L21 CeAu2In: theory against experiment

Lattice constant a: experiment: 7.09 Å (diffraction) | calculated: DFT-PBEsol 7 Å
Volume: experiment: 22.28 Å³/atom (diffraction) | calculated: optPBE-vdW 22.91 Å³/atom; DFT-r2SCAN 22.55 Å³/atom; SevenNet-0 (machine-learned potential) 22.7 Å³/atom; PET-OMat-S (machine-learned potential) 22.55 Å³/atom; DFT-PBEsol 21.44 Å³/atom; AM05 21.36 Å³/atom